rhombohedral HfNa8O6 (R-3, No. 148) | DFT (r2SCAN) | calculated band gap: 3.33 eV
trigonal Au6W3V9C8 (P31m, No. 157) | DFT (r2SCAN) | formation enthalpy: -0.36 eV atom⁻¹
Zr6PtSb2 (P-62m) | DFT (r2SCAN) | formation enthalpy: -0.82 eV atom⁻¹
rhombohedral InAu5 (R32, No. 155), (01-12) facet | r2SCAN+rVV10 | surface energy: 1.11 J/m²
Ta2Te (P4/nmm) | DFT (r2SCAN) | magnetization M: 0.00 μ_B/atom
monoclinic ScMgCsSe2S (P2/m, No. 10) | hybrid DFT (HSE06) | calculated direct band gap: 1.96 eV | calculated band gap including spin-orbit coupling: 1.84 eV
ZrSiTe (P4/nmm), (001) surface | DFT (r2SCAN) | vacuum work function: 4.86 eV
orthorhombic Ba3O2Te (Cmcm, No. 63) | r2SCAN+rVV10 | ρ_calc: 5.07 g/cm³ | ΔE vs. competing phases: 112 meV/atom | E_coh: 4.97 eV atom⁻¹
orthorhombic MoB2O6 (P2221, No. 17) | DFT (r2SCAN) | shear modulus of elasticity: 23 GPa | elastic modulus: 54 GPa
Zn23Be2S24 (P1) | DFT (r2SCAN) | formation enthalpy: -0.94 eV atom⁻¹
orthorhombic InScMgS4 (Imma, No. 74) | r2SCAN+rVV10 | magnetization M: 0.00 μ_B/atom
monoclinic Bi7Li6Te14 (P2/m, No. 10) | r2SCAN+rVV10 | shear modulus of elasticity: 18 GPa | elastic modulus: 45 GPa
Lu2HfS5 (P-1) | r2SCAN+D4 | formation enthalpy: -2.12 eV atom⁻¹
rhombohedral TlZr2ScC2S2 (R3m, No. 160) | DFT (r2SCAN) | magnetization M: 0.00 μ_B/atom
monoclinic ScBeZnMgNaSe5 (Pm, No. 6), ion: Mn2+ | a hybrid's calculation of manganese's light (HSE06 ΔSCF on r2SCAN+U's structure, scaled to measurement) | photon energy of Mn(II) emission: 1.84 eV
orthorhombic potassium trichlorostannate (Pna21, No. 33), (100) facet | r2SCAN+rVV10 | surface energy: 0.19 J/m²